Simulation summary

Within r2SCAN, the (001) surface of Ti3Pd2AuBN2 (P2/m) is found to have a ΔE_F* (r2SCAN) of 0.09 eV.
Within r2SCANh, chalcopyrite copper iron sulfide is found to have an atomic volume of 18.2 Å³/atom. Experimentally, it has a volume of 18.22 Å³/atom (diffraction).
Within r2SCAN for the defects, against the other code's G0W0 band edges, B-niobium(V) oxide is found to have a p-type limit of EF − EV(G0W0) of 1.94 eV and an n-type Fermi-level limit below the G₀W₀ conduction band edge of -0.37 eV.
BaAu4 (P6_3/mmc) was studied in r2SCAN, where its enthalpy of formation equals -0.36 eV atom⁻¹.
MgSnI4 (P2_1/m) was studied in r2SCAN, where its enthalpy of formation equals -0.87 eV atom⁻¹.
Within r2SCAN, CaGd5Y2N8 (I4/mmm) is found to have a mass per unit volume of 7.65 g/cm3, an energy relative to competing phases of 29 meV per atom, a cohesion energy of 5.98 eV atom⁻¹ and a DOS at the Fermi level of 0.24 per eV per atom.
Sc5InN5 (P4/mmm) was studied in PBEsol, where its bulk elastic modulus equals 130 GPa.
Within HSE06, antifluorite sodium oxide is found to have a calculated minimum direct band gap of 3.50 eV.